DFT results

Crystal; Symmetry; Case; experiment; Method; Remark; Result
Mg2Y3Au3In; Cm; Hg incorporated on the Au sublattice (next to 2 In, 4 Mg and 3 Y), substitution level 1/9; -; r²SCAN; -; "cell length a 7.682 angstrom; unit cell dimension b 13.19 angstrom; lattice constant c 4.056 angstrom; avg. dopant–NN distance (9 neighbors) 2.949 angstrom; per-atom volume change ΔV/V0 0.726 %"
Zn15In; P-6m2; -; -; r²SCAN; -; "cell length a 5.238 angstrom; lattice constant c 10.37 angstrom"
TiTa5Al2C4; P-3m1; Si incorporated on the C sublattice (next to 3 Ta and 3 Ti), 25% Si doping; -; r²SCAN; -; "cell length a 3.062 angstrom; lattice constant c 20.65 angstrom; avg. dopant–NN distance (6 neighbors) 2.717 angstrom; per-atom volume change ΔV/V0 6.957 %"
CdInAsS; R3m; Cu incorporated on the Cd sublattice, substitution level 1/7; -; r²SCAN; -; "cell length a 4.197 angstrom; lattice constant c 20.71 angstrom; avg. dopant–NN distance (4 neighbors) 2.373 angstrom; per-atom volume change ΔV/V0 -2.588 %"
MgZn2O3; Amm2; Al incorporated on the Zn sublattice (site 3 of 4), substitution level 1/8; -; r²SCAN+rVV10; -; "cell length a 4.318 angstrom; unit cell dimension b 3.441 angstrom; lattice constant c 17.94 angstrom; avg. dopant–NN distance (5 neighbors) 1.886 angstrom; per-atom volume change ΔV/V0 0.023 %"
Ti5Ge3; P63/mcm; Au incorporated on the Ti sublattice (15-fold site), substitution level 1/20; -; r²SCAN; -; "cell length a 7.547 angstrom; lattice constant c 5.222 angstrom; avg. dopant–NN distance (15 neighbors) 3.090 angstrom; per-atom volume change ΔV/V0 0.240 %"
chalcopyrite-type CuPN2; -; Mo incorporated on the P sublattice, 6.25% Mo doping; -; r²SCAN; -; "cell length a 4.462 angstrom; lattice constant c 7.824 angstrom; avg. dopant–NN distance (4 neighbors) 1.919 angstrom; per-atom volume change ΔV/V0 1.763 %"
rocksalt cadmium oxide; -; W incorporated on the Cd sublattice, substitution level 1/16; -; r²SCAN; -; "cell length a 4.755 angstrom; avg. dopant–NN distance (6 neighbors) 1.974 angstrom; per-atom volume change ΔV/V0 3.187 %"
Ta3Cr; Fm-3m; -; -; r²SCAN; -; "cell length a 6.401 angstrom; density 15.06 g cm⁻³; average nearest-neighbor distance ⟨dNN⟩ 2.772 angstrom; mean separation ⟨d⟩ between tantalum and its 8 closest neighbors 2.772 angstrom"
BSF; P21/m; -; -; r²SCAN+D3(BJ); -; "cell length a 4.937 angstrom; unit cell dimension b 3.068 angstrom; lattice constant c 5.999 angstrom"
BaB2VO6; R-3; Al incorporated on the B sublattice, substitution level 1/8; -; r²SCAN; -; "cell length a 4.947 angstrom; lattice constant c 17.32 angstrom; avg. dopant–NN distance (3 neighbors) 1.816 angstrom; per-atom volume change ΔV/V0 3.817 %"
Mg2Cd3HgTe6; P-4m2; -; -; r²SCAN; -; "cell length a 4.642 angstrom; lattice constant c 19.40 angstrom"
SbAsS3; Pnma; Pb incorporated on the Sb sublattice, substitution level 1/8; -; r²SCAN+D3(BJ); doubtful: the cells may differ in a second way, such as a distortion that only some of them made, so their differences needn't come from the stated change; "cell length a 11.48 angstrom; unit cell dimension b 3.708 angstrom; lattice constant c 11.04 angstrom; per-atom volume change ΔV/V0 -0.308 %"
CaPt3PdB; P6/mmm; Sr incorporated on the Ca sublattice (18-fold site), 25% Sr doping; -; r²SCAN; -; "cell length a 5.469 angstrom; lattice constant c 7.574 angstrom; avg. dopant–NN distance (18 neighbors) 3.139 angstrom; per-atom volume change ΔV/V0 0.922 %"
Zr3GeO8; I-42m; Mg incorporated on the Ge sublattice, substitution level 1/4; -; r²SCAN; -; "cell length a 5.052 angstrom; lattice constant c 10.39 angstrom; avg. dopant–NN distance (4 neighbors) 1.976 angstrom; per-atom volume change ΔV/V0 0.507 %"
MgSn5; P-62m; -; -; r²SCAN; -; "cell length a 5.717 angstrom; lattice constant c 5.486 angstrom"
MoRh3Al2; P4/mmm; Cu incorporated on the Rh sublattice (13-fold site), substitution level 1/12; -; r²SCAN; -; "cell length a 2.873 angstrom; lattice constant c 9.908 angstrom; avg. dopant–NN distance (13 neighbors) 2.787 angstrom; per-atom volume change ΔV/V0 0.039 %"
YSeF; Pnma; -; a = 9.912, b = 4.08, c = 6.314 Å (diffraction, on the paper's own axes); GGA-PBEsol; -; "cell length a 11.36 angstrom; unit cell dimension b 4.046 angstrom; lattice constant c 5.555 angstrom"
Ca3PdIn3Ge2; P31m; Si substituting for Ge, 1 in 6; -; r²SCAN; -; "cell length a 7.350 angstrom; lattice constant c 4.408 angstrom; avg. dopant–NN distance (9 neighbors) 3.013 angstrom; per-atom volume change ΔV/V0 -0.310 %"
Cu2C3S3; P-1; Pd incorporated on the Cu sublattice (site 3 of 3), substitution level 1/8; -; GGA-PBEsol; -; "cell length a 3.952 angstrom; unit cell dimension b 8.349 angstrom; lattice constant c 8.270 angstrom; per-atom volume change ΔV/V0 4.800 %"
Ti2Sn; P63/mmc; Au incorporated on the Sn sublattice, substitution level 1/12; -; r²SCAN; -; "cell length a 4.719 angstrom; lattice constant c 5.627 angstrom; avg. dopant–NN distance (11 neighbors) 2.894 angstrom; per-atom volume change ΔV/V0 -0.337 %"
beta-diniobium carbide; P-31m; La incorporated on the Nb sublattice, substitution level 1/18; -; r²SCAN; -; "cell length a 5.497 angstrom; lattice constant c 4.997 angstrom; avg. dopant–NN distance (3 neighbors) 2.476 angstrom; per-atom volume change ΔV/V0 3.287 %"
UCrO4; P21/c; -; -; GGA-PBEsol; -; "cell length a 5.597 angstrom; unit cell dimension b 4.893 angstrom; lattice constant c 5.762 angstrom; density 8.054 g cm⁻³; average nearest-neighbor distance ⟨dNN⟩ 1.989 angstrom; ∠(a, c) of the conventional cell 112.3 °"
wurtzite-stannite Cu2CdSiS4; -; Ge incorporated on the Si sublattice, substitution level 1/4; -; r²SCAN; -; "cell length a 7.633 angstrom; unit cell dimension b 6.465 angstrom; lattice constant c 6.253 angstrom; avg. dopant–NN distance (4 neighbors) 2.241 angstrom; per-atom volume change ΔV/V0 0.906 %"